Simulation summary

Within PBEsol, akimotoite (magnesium metasilicate) (-2% uniaxial strain parallel to [0001]) is found to have a volume per atom of 9 Å³ per atom. When unstrained MgSiO3 (R-3) is measured, the volume is 8.75 Å³/atom (diffraction).
Within PBE+U, rutile titanium dioxide [P42/mnm, #136] (-1.6% uniaxial strain parallel to [001]) is found to have a volume per atom of 11 Å³ per atom. As measured, unstrained TiO2 (P42/mnm) has a volume of 10.41 Å³/atom (diffraction).